InGaAs2 (Pmc21), (010) surface, 14.4 Å film | LDA | ionization energy 5.0 eV
Mg5Sc4 (I4/mmm), In at the Mg position (next to 8 Mg and 4 Sc), 5% In substitution | OFR2 | density of states within about 0.4 eV of the Fermi energy 0.962 states/eV per atom
rhombohedral aluminum carbide (R-3m), vanadium at the Al position (4-fold site), 1 in every 36 substituted | r2SCAN | ΔE_sub 1.3 eV
CsCuS (Cmcm) | HSE06 | lattice constant a 5.366 Å | b 14.95 Å | lattice parameter c 5.192 Å | D_calc 3.645 g cm⁻³ | average distance from each atom to its closest neighbor 2.613 Å | shortest interatomic distance 2.158 Å
La6RhTe2 (P31m), Y at the La position (14-fold site), 1 in every 18 substituted | r2SCAN | density of states within about 0.4 eV of the Fermi energy 1.000 states/eV per atom
Zr2TiNb3N6 (P3m1), neutral missing Zr atom (site 2 of 2), 48-site supercell | r²SCAN+rVV10 | density of states within about 0.4 eV of the Fermi energy 0.352 states/eV per atom
Ti2MoNi(110) (P4/mmm), film 6.6 angstroms in thickness | optB88-vdW (remark: doubtful: it includes the strain energy of another functional's geometry) | surface formation energy 2.4 J/m2
CaYRhGa (Amm2) | r2SCAN | density of states within about 0.4 eV of the Fermi energy 0.658 states/eV per atom
MnPt3O8 (R-3m), sheet, 1 layer | LDA (remark: not the ground state) | ionization energy 7.1 eV
Sc4Au3Sn(10-10) (R-3m), film 5.6 angstroms in thickness | r2SCAN | average distance from each atom to its closest neighbor 2.746 Å | slab thickness between the outermost nuclei 4.434 Å | shortest interatomic distance 2.644 Å
zirconium disulfide (P21/m) | r2SCAN | ΔH_f -1.8 eV atom⁻¹; vs lab value: ZrS2 (P-3m1): formation enthalpy = -573 kJ/mol, or -1.98 eV/atom (powder, assessed value from the OECD NEA thermochemical review)
TiIrGe (P-62c), Ga at the Ge position, 1 in every 12 substituted | SCAN+rVV10 (remark: doubtful: the average over energy may be far from the value at the Fermi level itself, and can even change the other way) | density of states within about 0.4 eV of the Fermi energy 0.385 states/eV per atom
Ti2Fe2IrRhAl2 (P-4m2), neutral Ti-on-Rh antisite, 32-atom cell, from the pure elements | r2SCAN (remark: doubtful) | formation energy 3.0 eV
La2Y3LuO9 (P3m1), neutral missing La atom (site 1 of 2), 45 atoms per supercell, pure elements as reference | OFR2 (remark: doubtful: it includes the strain energy of another functional's geometry) | formation energy 12.9 eV
FrK2AgAu2Bi2 (C2/m) | GAM | hole effective mass m_h* harmonically averaged over directions 0.383 m₀ | modulus of rigidity (Hill average) 7.28 GPa | E_Hill 18.52 GPa | Hill-averaged Poisson ratio 0.272 | polycrystalline longitudinal sound velocity 1.871 km s⁻¹ | transverse wave speed c_T in a polycrystalline solid 1.046 km s⁻¹
HfZr5N3 (Cmmm), neutral missing Hf atom, 36-site supercell | HISS | density of states within about 0.4 eV of the Fermi energy 0.406 states/eV per atom
K3NaH4 (Pm-3m) | PBEsol (remark: doubtful: the cell and its end members may not have kept one structure) | enthalpy of mixing ΔH_mix from the Fm-3m end members KH and NaH 32.93 meV/atom
MgCd2SSe2(100) (Immm), film 7.8 angstroms in thickness | BLYP | theoretical smallest valence-to-conduction band gap at the same k-point 0.491 eV
Sc2AsPO6 (R3m) | WC | volume 14 Å^3/atom
Cu2CrSnS4 (P-42m) | r2SCAN | lattice constant a 5.563 Å | lattice parameter c 5.211 Å | D_calc 4.387 g cm⁻³ | average distance from each atom to its closest neighbor 2.335 Å | average distance from Cr to its 4 nearest neighbors 2.384 Å
RbKMn2F6 (I-42m) | r2SCAN (remark: not the ground state; doubtful) | hole effective mass m_h* harmonically averaged over directions 1.168 m₀
Sc2BiSbTe6 (Pm), sheet, 1 layer | HSE06+D3 | theoretical bandgap energy 1.6 eV
NiZrF6 (R-3), neutral Zr vacancy, 32-atom cell | r2SCAN (remark: doubtful) | total spin moment m_s of the cell 6 μB | maximum local spin moment 1.850 μB
Hf2S3Se, two-dimensional (2D) nanosheet | r2SCAN | lattice constant a 3.681 Å | b 12.74 Å | thickness excluding van der Waals radii 3.094 Å